[PBEsol] Mg2V2O7 in P-1, +0.5% uniaxial strain along [010]: calculated band gap = 2.75 eV
[r2SCAN] Sr2Tl2Se5 in Ima2: E_f = -1.09 eV/atom
[PET-OMat-S (machine-learned potential)] IrRuZnGa in F-43m: bulk modulus B_0 = 203 GPa
[PET-OMat-S (machine-learned potential)] Cr2AgCu in P4/mmm: volume per atom = 13.1 Å3/atom
[mBEEF] SnIBr₂ in C2/m, (001) biaxial strain, ε = -1%: calculated smallest valence-to-conduction band gap at the same k-point = 2.486 eV
[r2SCAN] Ga₂CoHf in Cmcm, +2% biaxial (100) strain at constant perpendicular cell length: nearest-neighbor distance averaged over all atoms = 2.505 angstrom, smallest first-neighbour distance of cobalt = 2.438 angstrom, longest Co–neighbour distance in the first coordination sphere = 2.887 angstrom
[G0W0+BSE] Ba2SnTiO6 in Fm-3m, -4.5% uniaxial strain along [110]: binding energy E_b of the lowest-energy direct exciton = 0.682 eV, E_opt (first bright exciton) = 4.319 eV, real part of the complex refractive index at 589 nm with excitonic effects = 2.293
[PET-OMat-S (machine-learned potential)] Sn₂Os₃Nb₂ in R3m: bulk modulus B_0 = 206 GPa
[LDA] GePb₄C₄Sn in I4̄ (remark: doubtful: it includes the strain energy of another functional's geometry): E_f = 1.18 eV/atom
[LDA] VSi2 in Fm-3m (remark: doubtful): volume per atom = 14.9 Å3/atom; vs experiment: VSi2 (P6422): volume 12.82 Å³/atom (diffraction)
[rev-vdW-DF2] Ti3SnSe3Te5 in P3m1: volume per atom = 26.5 Å3/atom
[r²SCAN+D3(BJ)] CS2 in Cmce, -2.4% biaxial strain in the (001) plane: volume per atom = 25.3 Å3/atom